Simulation summary

Compound; Symmetry; System; expt.; Functional; Remark; Result
La3Pt3In2Ga; Amm2; -; -; r2SCAN; -; average distance from Ga to its 12 nearest neighbors 3.147 Å
Cd₂MgZnCl₈; -; two-dimensional crystal; -; HSE06; -; theoretical energy gap 5.6 eV
Cd₃Hg₂S₄Se; R3m; (112̄0) facet, 4.2 Å thick layer; -; PBEsol+D3; -; electron affinity 3.8 eV
WSTe; -; sheet; -; PBE0@PBE; doubtful; electron affinity 3.9 eV
ordered Zr₀.₅Ti₀.₅C; R3̄m; substitutional W impurity at the Ti site (W_Ti), doped with 14.3% tungsten; -; WC; -; density of states within about 0.4 eV of the Fermi energy 0.215 states/eV per atom
Ga₈TeSe₃S₄; -; two-dimensional crystal; -; GLLB-SC; -; m_h* (harmonic average over directions) 0.279 mₑ
C54 TiGe2; Fddd; (001) surface, 13.1 Å film; -; PET-OMat-S (machine-learned potential); -; E_surf 1.3 J m⁻²
Ge₂As₂Te₅; P3̄m1; neutral As-site vacancy (V_As), 36-site supercell; -; rVV10; -; "avg. 1NN radial relaxation around the defect (+ outward, − inward) -0.015 Å; maximum host-atom displacement Δr_max 0.343 Å"
In3Al2P5; Cm; neutral Al vacancy (site 2 of 2), 30-atom cell, from the pure elements; -; SevenNet-0 (machine-learned potential); -; formation energy 3.6 eV
MnPd₄Zn; P2₁/m; (010) facet, 4.1 Å thick layer; -; LDA; "not the ground state; doubtful"; spin polarization near the Fermi level -3.27 %
ordered Hf₀.₅Zr₀.₅N; P6̄m2; neutral Zr-site vacancy (V_Zr), pure-element reservoirs, 36-atom supercell; -; PBEsol; doubtful: it includes the strain energy of another functional's geometry; formation energy 4.6 eV
diamond cubic elemental silicon; -; (111) facet, slab thickness 15.7 Å, H-passivated; -; PET-OMat-S (machine-learned potential); -; surface energy γ relative to the bulk crystal and gas-phase H₂ 0.065 J m⁻²
GeSb2Se4; R3m; neutral Ge vacancy, 28-atom cell, from the pure elements; -; rev-vdW-DF2; -; formation energy 1.4 eV
Li₄Ag₂PbBi; R3m; -; -; PBE+D3(BJ); doubtful: it includes the strain energy of another functional's geometry; ΔE_f -0.3 eV per atom
TiNbC2; R-3m; -; -; PBEsol; -; "density of states within about 0.2 eV of the Fermi energy 0.315 states/eV per atom; mean Fermi speed 6.157 10⁵ m/s"
vanadium(V) oxide arsenate; Pmn2₁; -; -; LDA; -; "theoretical largest energy gap near the Fermi level 1.650 eV; theoretical energy gap between occupied and unoccupied states 1.650 eV"
tin(IV) oxide; P3₁21; (101̄0) facet, 7.6 Å thick layer; SnO2 (P42/mnm): ionisation energy 7.9 eV (valence band maximum relative to vacuum); r2SCAN; -; ionization energy 7.2 eV
Li₄Rh₂HgSi; R3m; substitutional Ga impurity at the Si site (Ga_Si), 1 out of 4; -; PBE; -; density of states within about 0.4 eV of the Fermi energy 0.364 states/eV per atom
PdPt₃As₈; R3̄; -; -; PET-OMAD-S (machine-learned potential); -; atomic volume 18 Å³ per atom
ordered W₀.₅Mo₀.₅O₃; Amm2; two-dimensional crystal, N = 3 layers; -; rev-vdW-DF2; -; cleavage energy 0.3 J m⁻²
GeSiCSn; P3m1; (112̄0) facet, 3.7 Å thick layer; -; LDA; doubtful: it includes the strain energy of another functional's geometry; E_surf 0.9 J m⁻²
beta-trisilicon tetranitride; P6₃/m; (0001) facet, 4.4 Å thick layer; Si3N4 (phase not stated): mean surface energy 1.8 J/m² (powder, clean, not oxidised); LDA; doubtful: it includes the strain energy of another functional's geometry; E_surf 3.3 J m⁻²
dhcp aluminium; -; neutral vacancy (V_Al) (site 2 of 2), 36-site supercell; -; r2SCAN; -; density of states within about 0.4 eV of the Fermi energy 0.383 states/eV per atom
Pt2Al3; P-3m1; -; -; MEAM (force field); -; atomic volume 16 Å³ per atom
zinc-blende indium monophosphide; -; (110) facet, 8.4 Å thick layer; surface energy 0.86 J/m² ((110) face, fracture surface energy); PBE; -; E_surf 0.6 J m⁻²
Fe₆PtNi; P4/mmm; -; -; PBE; -; "lattice parameter a 4.036 Å; c-axis lattice parameter 6.130 Å"
Pb₃SSeTe; P3m1; (112̄0) facet, 4.4 Å thick layer; -; PET-MAD-S 1.6 (machine-learned potential); -; E_surf 0.2 J m⁻²
purple gold (Al₂Au); -; -; volume 18.00 Å³/atom (diffraction); EAM (force field); -; atomic volume 20 Å³ per atom
caesium peroxide; Immm; substitutional S impurity at the O site (S_O), 1 out of 16; -; r2SCAN; -; substitution energy E_sub 0.0 eV
PdZnAl; F4̄3m; -; -; PBE; -; "density of states within about 0.2 eV of the Fermi energy 0.405 states/eV per atom; mean Fermi speed 10.32 10⁵ m/s"
ordered Si₀.₅Sn₀.₅; Cm; substitutional P impurity at the Si site (P_Si) (site 3 of 5), 1 out of 15; -; PBEsol; doubtful; density of states within about 0.4 eV of the Fermi energy 0.205 states/eV per atom
ordered PtGe₀.₅Si₀.₅; Pmc2₁; -; -; PBE; -; "lattice parameter a 3.688 Å; lattice constant b 6.098 Å; c-axis lattice parameter 5.748 Å; mass per unit volume 12.61 g/cm3; avg. NN distance r_NN 2.450 Å; minimum interatomic distance 2.406 Å"